r²SCAN run on 3R-molybdenum ditelluride finished: ordinary refractive index = 4.341, refractive index for polarisation parallel to the c-axis = 2.933; vs observed: MoTe2 (2H, P63/mmc): refractive index 4.84 (at 1550 nm, in the basal plane, spectroscopic ellipsometry), refractive index 3.3 (at 1550 nm, along c, spectroscopic ellipsometry)
r²SCAN run on melilite-type strontium zinc silicate finished: ordinary refractive index = 1.687, refractive index for polarisation parallel to the c-axis = 1.677
r²SCAN and r²SCAN+rVV10 run on PbSnTe2 (R3m) finished: ordinary refractive index = 4.332, refractive index for polarisation parallel to the c-axis = 4.713
r²SCAN and r²SCAN+rVV10 run on InSbSe (Cm) finished: refractive index for light polarized at θ = 14° from z and φ = 180° from x = 3.183, index of refraction for b-polarized light = 3.511, refractive index for light polarized at θ = 76° from z and φ = 0° from x = 3.692
r²SCAN run on MgHfWO6 (P42nm) finished: ordinary refractive index = 2.151, refractive index for polarisation parallel to the c-axis = 2.228
r²SCAN and r²SCAN+rVV10 run on Cd5TeS4 (I-4m2) finished: ordinary refractive index = 2.466, refractive index for polarisation parallel to the c-axis = 2.432
r²SCAN run on Bi4V2O11 (Cm) finished: refractive index for light polarized at θ = 50° from z and φ = 180° from x = 2.219, index of refraction for b-polarized light = 2.261, refractive index for light polarized at θ = 40° from z and φ = 0° from x = 2.320; vs observed: Bi2VO5.5 (alloy): refractive index 2.4 (film, at 532 nm)
r²SCAN and r²SCAN+rVV10 run on BiTeI (bismuth telluroiodide) (P3m1) finished: ordinary refractive index = 3.471, refractive index for polarisation parallel to the c-axis = 2.709